Simulation summary

compound  space group  system  theory  remark  volume [Å³/atom]  measured
SrPd<sub>2</sub>Ga<sub>3</sub> intermetallic  P6/mmm, No. 191  -  PET-OMat-S (machine-learned potential)  -  19.3  -
Na2MgSnSe4  I-4  at 1 GPa  BEEF-vdW  -  29.5  -
LaRu<sub>2</sub>Ga<sub>2</sub> intermetallic  I4/mmm, No. 139  -  PET-OMAD-S (machine-learned potential)  doubtful: it relaxed to a cell whose proportions differ from the given one's by over 8%  18.3  -
Cd3Ga2  P-3m1  -  HSE06  -  23.0  -
3R-MoTe<sub>2</sub>  R3m, No. 160  -  LDA  -  24.2  MoTe2 (P63/mmc): volume = 24.96 Å³/atom (diffraction)
TaAu<sub>2</sub>Cu intermetallic  P4/mmm, No. 123  -  mBEEF  -  15.4  -
Sb4Se3  Pnma  -  PET-OMat-S+D3(BJ) (machine-learned potential)  doubtful: it relaxed to a cell whose proportions differ from the given one's by over 8%  29.5  -
BeS<sub>2</sub> (beryllium sulfide)  Pa-3, No. 205  -  HSE06  -  13.9  -
RhAl3  Pm-3n  -  HSE06  -  14.4  -
Fe<sub>6</sub>Co<sub>2</sub>NiPd<sub>3</sub> intermetallic  C2/m, No. 12  -  PBEsol  -  12.1  -
InGaSe<sub>3</sub> (indium gallium selenide)  Cc, No. 9  -  MACE-MPA-0 (machine-learned potential)  -  28.8  -
C15 TaCo<sub>2</sub>  Fd-3m, No. 227  -  revTPSS  -  12.3  volume = 12.59 Å³/atom (diffraction)